[DFT (LDA)] ordered Ge0.5Sn0.5S0.75Se0.25 (Pm) (remark: doubtful: the gap is so narrow that the bands may be crossed or inverted): calculated minimum direct band gap = 0.084 eV
[DFT-PBEsol] ordered PbS0.5Se0.25Te0.25 (P3m1): effective mass of electrons = 0.23 m_e
[DFT (LDA)] LiFeSbO4 (Pnma) (remark: not the ground state; doubtful: it includes the strain energy of another functional's geometry): enthalpy of formation = -1.5 eV/atom
[DFT-r2SCAN] wurtzite GaSb: lowest zone-center optical phonon frequency (negative if imaginary) = 42.54 cm-1
[DFT-r2SCAN] PbCaZr2O6 (P4/mmm): calculated minimum direct band gap = 3.865 eV
[DFT-PBEsol] LaLuO3 (P3m1): incompressibility = 137 GPa
[DFT-PBEsol] ordered CuIn0.5Ga0.5O2 (P-3m1), ε_[0001] = +2%, uniaxial: average transverse strain = -0.756 %
[PBE+D3(BJ)] BiVO2Se2 (P-6m2): total magnetic moment per atom = 0.1 μ_B/atom
[DFT-PBE] ordered CdSe0.5S0.5 (P-4m2), -0.75% (001) biaxial strain: strain energy = 0.522 meV atom⁻¹, direction-averaged in-plane stress σip (positive for tension) = -0.351 GPa
[DFT-PBEsol] zinc-blende GaN (F-43m): atomic volume = 11 A^3/atom [measured: GaN (P63mc): volume = 11.52 Å³/atom (diffraction)]
[CHGNet 0.3.0 (machine-learned potential)] CaGa2P2 (P63/mmc), +2.4% (0001) biaxial strain: strain energy = 5.346 meV atom⁻¹, direction-averaged in-plane stress σip (positive for tension) = 1.644 GPa
[rev-vdW-DF2] ScB2N3 (Fmm2): atomic volume = 10 A^3/atom